{"formula": "Cu2SiS3", "sg": "Cmc21", "xc": "PBEsol", "remark": "without LO-TO splitting", "highest Γ-point phonon frequency [cm⁻¹]": 542}
{"formula": "Sc2TiZnC", "sg": "P4/mmm", "xc": "PBEsol", "remark": "without LO-TO splitting", "highest Γ-point phonon frequency [cm⁻¹]": 549}
{"formula": "LaCu2InO4", "sg": "P-3m1", "case": "+3% biaxial strain in the (0001) plane, other dimensions held", "xc": "r2SCAN", "remark": "without LO-TO splitting", "highest Γ-point phonon frequency [cm⁻¹]": 671}
{"formula": "wurtzite SiC", "lab value": "SiC (3-layer polytype, F-43m): highest zone-centre phonon = 795 cm⁻¹ (Raman)", "xc": "r²SCAN+D4", "remark": "without LO-TO splitting", "highest Γ-point phonon frequency [cm⁻¹]": 852}
{"formula": "LaPd2Au", "sg": "P4/mmm", "xc": "r2SCAN", "remark": "without LO-TO splitting", "highest Γ-point phonon frequency [cm⁻¹]": 147}
{"formula": "TiAu5", "sg": "Cmmm", "xc": "HSE06", "remark": "without LO-TO splitting", "highest Γ-point phonon frequency [cm⁻¹]": 205}
{"formula": "ZrRuNiGa", "sg": "F-43m", "xc": "BEEF-vdW", "remark": "without LO-TO splitting", "highest Γ-point phonon frequency [cm⁻¹]": 208}
{"formula": "NbNi2Si2", "sg": "I4/mmm", "xc": "PBEsol", "remark": "without LO-TO splitting", "highest Γ-point phonon frequency [cm⁻¹]": 552}
{"formula": "BaSr3Mg2As4", "sg": "Cm", "case": "under uniaxial strain of +0.75% in the [001] direction", "xc": "r2SCAN", "remark": "without LO-TO splitting", "highest Γ-point phonon frequency [cm⁻¹]": 276}
{"formula": "Ba4GeP", "sg": "P4/mmm", "case": "+3.6% shear strain between [110] and [001]", "xc": "r2SCAN", "remark": "without LO-TO splitting", "highest Γ-point phonon frequency [cm⁻¹]": 188}
{"formula": "VWRhAg", "sg": "Pmmm", "xc": "r2SCAN", "remark": "without LO-TO splitting", "highest Γ-point phonon frequency [cm⁻¹]": 243}
{"formula": "BaPdBi2O6", "sg": "R3", "xc": "SevenNet-l3i5 (machine-learned potential)", "remark": "without LO-TO splitting", "highest Γ-point phonon frequency [cm⁻¹]": 508}
{"formula": "Hf3CO2", "sg": "Immm", "case": "using the Hf3CN2 cell parameters", "xc": "MACE-MPA-0 (machine-learned potential)", "remark": "without LO-TO splitting", "highest Γ-point phonon frequency [cm⁻¹]": 568}
{"formula": "B2 RhAl", "sg": "Pm-3m", "case": "under biaxial strain of -2% in the (110) plane", "xc": "HSE03", "remark": "without LO-TO splitting", "highest Γ-point phonon frequency [cm⁻¹]": 326}
{"formula": "Cs2PbCl2At2", "sg": "I4/mmm", "case": "under uniaxial strain of -1% in the [110] direction", "xc": "PBEsol", "remark": "without LO-TO splitting", "highest Γ-point phonon frequency [cm⁻¹]": 136}
{"formula": "MgAl2Se4", "sg": "P-42m", "xc": "LDA", "remark": "without LO-TO splitting", "highest Γ-point phonon frequency [cm⁻¹]": 418}
{"formula": "ZnInGaGeN4", "sg": "Pm", "xc": "r2SCAN", "remark": "without LO-TO splitting", "highest Γ-point phonon frequency [cm⁻¹]": 744}
{"formula": "ScYN2", "sg": "Pmmn", "xc": "PET-OMat-S (machine-learned potential)", "remark": "without LO-TO splitting", "highest Γ-point phonon frequency [cm⁻¹]": 563}
{"formula": "Ga4PAs2Sb", "sg": "I-4", "case": "under uniaxial strain of -3% in the [110] direction", "xc": "GFN1-xTB (tight binding)", "remark": "without LO-TO splitting", "highest Γ-point phonon frequency [cm⁻¹]": 306}
{"formula": "Pd10ZnAg", "sg": "C2/m", "xc": "r2SCAN", "remark": "without LO-TO splitting", "highest Γ-point phonon frequency [cm⁻¹]": 221}
{"formula": "HgZnSeS", "sg": "Cc", "case": "-2.4% uniaxial strain along [010]", "xc": "PBEsol", "remark": "without LO-TO splitting", "highest Γ-point phonon frequency [cm⁻¹]": 311}
{"formula": "CaScNi2Ga2", "sg": "P-3m1", "xc": "PBEsol", "remark": "without LO-TO splitting", "highest Γ-point phonon frequency [cm⁻¹]": 250}
{"formula": "Ta4WMo", "sg": "P4/mmm", "xc": "PBEsol", "remark": "without LO-TO splitting", "highest Γ-point phonon frequency [cm⁻¹]": 218}
{"formula": "Cu3VS3Te", "sg": "R3m", "xc": "HSE06", "remark": "without LO-TO splitting", "highest Γ-point phonon frequency [cm⁻¹]": 457}
{"formula": "Sn4S7Te", "sg": "R3m", "xc": "HSE06", "remark": "without LO-TO splitting", "highest Γ-point phonon frequency [cm⁻¹]": 320}
{"formula": "CdN6", "sg": "C2", "case": "under uniaxial strain of -1.2% in the [100] direction", "xc": "PBEsol", "remark": "without LO-TO splitting", "highest Γ-point phonon frequency [cm⁻¹]": 2173}
{"formula": "NaSnH", "sg": "P21/m", "xc": "PET-MAD-S 1.6 (machine-learned potential)", "remark": "without LO-TO splitting", "highest Γ-point phonon frequency [cm⁻¹]": 1418}
{"formula": "Ga2Al2N3Sb", "sg": "Cm", "xc": "PBEsol", "remark": "without LO-TO splitting", "highest Γ-point phonon frequency [cm⁻¹]": 879}
{"formula": "LiCdPSe4", "sg": "I-4", "xc": "BEEF-vdW", "remark": "without LO-TO splitting", "highest Γ-point phonon frequency [cm⁻¹]": 408}
{"formula": "MgSiO3", "sg": "C2/m", "lab value": "MgSiO3 (R-3): highest zone-centre phonon = 802 cm⁻¹ (powder, 293 K, Raman spectroscopy)", "xc": "rigid-ion Morse (force field)", "remark": "without LO-TO splitting", "highest Γ-point phonon frequency [cm⁻¹]": 924}
{"formula": "cubic perovskite CsCaBr3", "sg": "Pm-3m", "case": "under uniaxial strain of +0.5% in the [001] direction", "xc": "PBEsol", "remark": "without LO-TO splitting", "highest Γ-point phonon frequency [cm⁻¹]": 208}
{"formula": "CdZn3O4", "sg": "Amm2", "xc": "SevenNet-0 (machine-learned potential)", "remark": "without LO-TO splitting", "highest Γ-point phonon frequency [cm⁻¹]": 546}